GeBi3InSe7 (space group P3m1) was studied in rVV10 (remark: doubtful), where its mean electron mass equals 0.16 electron masses. Within LDA, a freestanding sheet of ordered AlSe0.5S0.5 (biaxial in-plane strain ε = +3%) is found to have an energy relative to the unstrained cell of 15.74 meV/atom and a mean in-plane stress, positive in tension of 2.819 N/m. Within EAM (force field), TiCoNi2Al2 (space group Amm2) (+1.6% [010] uniaxial strain) (remark: doubtful: it relaxed to a cell whose proportions differ from the given one's by over 8%) is found to have an energy relative to the unstrained cell of 0.716 meV/atom and a uniaxial stress, positive in tension of 1.053 GPa. Within PBE+SOC, rock-salt HfC (space group Fm-3m) (+2% biaxial strain in the (001) plane) is found to have a density of states within about 0.2 eV of the Fermi level of 0.136 states/eV per atom. Within SCAN, cubic perovskite BaNbO3 (sheared by +4.5% between the [110] and [001] axes) is found to have a density of states within about 0.2 eV of the Fermi level of 0.262 states/eV per atom, an energy relative to the unstrained cell of 7.087 meV/atom and a shear stress of 3.631 GPa. CuPt-ordered InP0.5As0.5 was studied in PET-OMAD-S+D3(BJ) (machine-learned potential) (remark: without LO-TO splitting), where its top optical phonon equals 316 cm⁻¹. Within LDA, orthorhombic CaHfO3 (space group Pnma) ((100) in-plane biaxial strain of +1.5%) is found to have a volume of 12 Å³ per atom. Within MACE-MPA-0 (machine-learned potential), vacancy-ordered double perovskite Cs2SnCl6 (space group Fm-3m) (+1.6% [001] uniaxial strain) is found to have a volume of 35 Å³ per atom. As measured, unstrained Cs2SnCl6 (Fm-3m) has a volume of 30.77 Å³/atom (diffraction). Within r2SCAN, cubic KNbO3 ((001) in-plane biaxial strain of +1%) is found to have a theoretical band gap of 1.9 eV. Within PBE, Zn2SO (space group Cm) is found to have a theoretical band gap of 1.3 eV. In the lab, ZnO0.5S0.5 (alloy) shows a band gap of 2.6 eV (films by pulsed laser deposition and ALD). Within PBEsol, Cd2Ga3Al3 (space group P-4m2) is found to have a volume of 18 Å³ per atom. Ge2HfTiO6 (space group Fm-3m) was studied in RPBE, where its mean electron mass equals 0.28 electron masses.